{"formula": "Li3TaS4", "sg": "P-43m", "xc": "r²SCAN", "volume [Å³ per atom]": 27.9}
{"formula": "SiAsH", "sg": "R-3", "xc": "r²SCAN+rVV10", "volume [Å³ per atom]": 17.6}
{"formula": "Sc2NiIr5B2", "sg": "P4/mbm", "xc": "r²SCAN", "volume [Å³ per atom]": 13.1}
{"formula": "NaCoN", "sg": "P2_1/c", "xc": "r²SCAN", "volume [Å³ per atom]": 13.3}
{"formula": "CuBe2GaSe4", "sg": "I-42m", "xc": "r²SCANh", "volume [Å³ per atom]": 19.4}
{"formula": "YMn8Ga4", "sg": "I-4m2", "xc": "r²SCAN", "volume [Å³ per atom]": 15.9}
{"formula": "K2CuN", "sg": "Pnma", "xc": "HSE", "volume [Å³ per atom]": 20.8}
{"formula": "TlBiS2 (thallium bismuth sulfide)", "sg": "Fd-3m", "xc": "GGA-PBE", "volume [Å³ per atom]": 27.6, "lab value": "TlBiS2 (R-3m): volume 26.59 Å³/atom (295 K, diffraction)"}